First-principles data

Compound & Space group & Theory & Cell volume per atom [Å³ per atom] & experiment \\
\hline
tetragonal Mg₄PbP₂Bi₂ & P4/mmm, no. 123 & PBEsol & 27.2 & - \\
orthorhombic tantalum oxide Ta₂O₅ & Pnma, no. 62 & r2SCAN & 14.0 & Ta2O5 (Pmmm): volume 12.73 Å³/atom (diffraction) \\